Calculated properties

| compound | space group | case | lab value | functional | remark | result |
|---|---|---|---|---|---|---|
| PtRhCu2 | I-4m2 | - | - | PBE | - | total magnetic moment per atom 0.2 Bohr magnetons per atom |
| RuIr | P-3m1 | - | - | optB88-vdW | - | DOS within ~0.2 eV of EF 0.918 states/eV per atom; avg. Fermi velocity vF 5.126 10⁵ m/s |
| MgCaO2 | R-3m | - | - | PBEsol | - | Debye temperature from elastic constants 728.9 K |
| rocksalt KBr | Fm-3m | - | Poisson's ratio = 0.3 (rocksalt), longitudinal speed of sound = 3.075 km/s (isotropic speed), transverse speed of sound = 1.7 km/s (at 298 K), Debye temperature = 174 K (calorimetric, limit T to 0 K) | PBEsol | - | polycrystalline Poisson's ratio ν (Hill average) 0.276; longitudinal sound speed in the polycrystalline material 3.066 km/s; transverse wave speed cT in a polycrystalline solid 1.705 km/s; Debye temperature from elastic constants 172.5 K |
| AlB2-type TaB2 | - | -2% biaxial strain in the (11-20) plane | - | PBEsol | without LO-TO splitting | top zone-centre optical mode 876 1/cm |
| CdCl2-type CdBr2 | R-3m | +1.5% uniaxial strain along [11-20] | - | LDA | - | E_strain 0.758 meV/atom; uniaxial stress (tension positive) 0.642 GPa |
| LaPt2B2C | I4/mmm | - | - | r²SCAN | - | ρλ along the c-axis 10.86 10⁻¹⁶ Ω m² |
| ordered In0.5Al0.5P | P-4m2 | +1.6% biaxial strain in the (100) plane | In0.5Al0.5P (alloy, F-43m): electron mobility = 400 cm²/(V s) (1e+17 carriers per cm³, 300 K, n-type, Se-doped) | PBEsol on HSE06 bands + spin-orbit coupling | - | orientation-averaged electron mobility at 300 K 271.6 cm2/V·s; electron mobility μn (avg. in strained plane, T = 300 K) 294.9 cm2/V·s; μe,⊥(300 K) along the strain-plane normal 225.2 cm2/V·s; direction-averaged hole drift mobility at 300 K 228.6 cm2/V·s; in-plane averaged hole mobility μh (strained plane, T = 300 K) 103.9 cm2/V·s; μp normal to the strained plane at 300 K 477.9 cm2/V·s |
| Li2CN2 | I4/mmm | +3.6% shear strain between [100] and [001] | - | GW (G0W0 from PBE) | doubtful: the step to a band edge, which was taken from another method's bands, may not hold here | theoretical smallest valence-to-conduction band gap at the same k-point 5.923 eV |
| rock-salt SrTe | Fm-3m | at 1 GPa | SrTe (Fm-3m) at ambient pressure: smallest direct gap = 3.6 eV (optical spectroscopy) | r²SCAN | - | theoretical smallest valence-to-conduction band gap at the same k-point 2.871 eV |
| NbRuGe2 | I-4m2 | - | - | PBEsol | - | lowest optical-branch frequency at the BZ center (negative for an imaginary mode) -41.90 1/cm |
| L12 ScAl3 | - | - | shear modulus = 68 GPa, Young's modulus = 166 GPa (295 K) | PET-OMAD-S (machine-learned potential) | - | shear modulus (VRH average) 62.10 GPa; Young's modulus (Voigt–Reuss–Hill average) 149.1 GPa; single-crystal elastic constant C11 158.5 GPa; single-crystal elastic constant C12 44.96 GPa; single-crystal elastic constant C44 65.93 GPa; highest Γ-point phonon frequency of the simulation cell 344.0 1/cm |
| WIr2Ti | P4/mmm | - | - | PBE | - | DOS within ~0.2 eV of EF 0.846 states/eV per atom; avg. Fermi velocity vF 4.096 10⁵ m/s |
| YC2 | P6/mmm | - | - | PET-OMAD-S (machine-learned potential) | doubtful: it relaxed to a cell whose proportions differ from the given one's by over 8%; without LO-TO splitting | top zone-centre optical mode 539 1/cm |
| Sr3PbSe4 | Pm-3m | - | - | PBEsol | doubtful | average high-frequency dielectric constant 7.865; direction-averaged n(0) 2.804 |
| Al2Cu | Immm | - | Al2Cu (I4/mcm): volume = 14.96 Å³/atom (diffraction) | PET-OMat-S (machine-learned potential) | - | volume per atom 15 Å³ per atom |